DFT results

| Formula | Symmetry | System | Method | Result | experiment |
|---|---|---|---|---|---|
| tetradymite-type Sb₂Te₂Se | R-3m, #166 | - | r2SCAN+rVV10 | volume 31 Å³ per atom | volume 30.32 Å³/atom (302 K, diffraction) |
| galena (PbS) | Fm-3m | - | SCAN | lattice constant a 5.955 Å | a = 5.935 Å |
| ilmenite NaBiO3 | R-3 | - | AM05 | volume 15 Å³ per atom | volume 14.31 Å³/atom (diffraction) |
| rhombohedral dibismuth tritelluride | R-3m, #166 | - | rev-vdW-DF2 | isotropic shear modulus 18.3 GPa; isotropic Young's modulus 45.2 GPa; isotropic Poisson's ratio 0.237; elastic constant C11 65.1 GPa; elastic constant C12 16.5 GPa; elastic constant C13 18.8 GPa | shear modulus 18 GPa (polycrystal, 300 K, resonant ultrasound), Young's modulus 32 GPa, C11 68.47 GPa (single crystal, 300 K), C12 21.8 GPa (280 K, ultrasound), C13 27.04 GPa (single crystal, 300 K, sound velocity) |
| monoclinic CuMnO₂ | - | DFT+U geometry obtained with the r2SCAN functional | B3LYP | theoretical least direct gap 2.81 eV | - |
| rock-salt caesium hydride | - | - | GGA-PBE | elastic constant C33 20.9 GPa; elastic constant C44 5.7 GPa; elastic constant C66 5.7 GPa | - |
| TbInO3 | P63cm | - | r²SCAN | volume 14 Å³ per atom | volume 14.14 Å³/atom (273 K, diffraction) |
| NaFeO2 | Pna21 | - | PBE+U | lattice constant a 5.767 Å; lattice constant b 7.147 Å; lattice constant c 5.469 Å | a = 5.672, b = 7.136, c = 5.377 Å (diffraction, on the paper's own axes) |